Formula  Symmetry  System  measured  Functional  Remark  Result
Ga$_4$InAlAu$_2$La$_2$  Pmm2  1/1 superlattice  -  MACE-MPA-0 (machine-learned potential)  -  E$_{form}$ -0.64 eV per atom
AgCuCaSr$_3$Sb$_2$  Pm  2/2 superlattice  -  DFT-HSE06  -  density 4.982 g/cm3; nearest-neighbor distance averaged over all atoms 3.350 Å; a 7.824 Å; b lattice parameter 5.528 Å; length of lattice vector c 11.06 Å; lattice angle β of the conventional cell 90.00 degrees
HgAsP  Pmma  1/1 superlattice  -  DFT-PBEsol  -  density 7.672 g/cm3; nearest-neighbor distance averaged over all atoms 2.616 Å; a 12.95 Å; b lattice parameter 3.449 Å; length of lattice vector c 5.941 Å; mean interatomic distance between phosphorus and its 3 nearest neighbouring atoms 2.333 Å
Li$_2$Se$_2$AsPS$_2$  Pm  3/3 superlattice  -  DFT-PBEsol  -  ⟨d$_{NN}$⟩ for As 2.199 Å; ⟨d$_{NN}$⟩ for P 2.071 Å
fluorite ceria  -  -  formation enthalpy -1083 kJ/mol (298.15 K)  DFT-HSE06  -  E$_{form}$ -3.69 eV per atom
ordered TiTa$_{0.5}$Nb$_{0.5}$  Pmm2  1/1 superlattice  -  HISS  -  computed energy gap 0.00 eV
BaSbO$_3$  C2/m  -  -  DFT-HSE06  -  mean interatomic distance between antimony and its 6 nearest neighbouring atoms 2.123 Å
SrTiO3  Amm2  -  SrTiO3 (Pm-3m): volume 11.85 Å³/atom (diffraction)  rigid-ion Morse (force field)  doubtful  atomic volume 12.1 Å³ per atom
AuAg$_2$Pt$_2$Ba  Cccm  -  -  PET-OMAD-S (machine-learned potential)  -  compression modulus 104 GPa
GaAlCo$_2$Ir$_2$FeHf  P-4m2  1/1 superlattice  -  DFT-PBEsol  -  net magnetization 0.72 μB per atom
InNi$_2$CoSb  P-6m2  -  -  DFT-PBEsol  -  E$_{form}$ -0.10 eV per atom
tetragonal scheelite bismuth vanadate  I4$_1$/a  -  -  DD-RSH-CAM  -  computed energy gap 3.98 eV
chalcopyrite ZnSiSb$_2$  -  -  -  PET-OMat-S (machine-learned potential)  -  atomic volume 28.3 Å³ per atom
RbCsH$_2$Te$_2$  P2$_1$/m  2/2 superlattice  -  DFT-HSE06  -  mean interatomic distance between cesium and its 3 nearest neighbouring atoms 3.419 Å; mean interatomic distance between rubidium and its 3 nearest neighbouring atoms 3.385 Å
HfCo$_2$SiGe  I4mm  1/1 superlattice  -  MACE-MPA-0 (machine-learned potential)  -  E$_{form}$ -0.59 eV per atom
LiBS2  I-42d  -  -  DFT (LDA)  -  atomic volume 14.1 Å³ per atom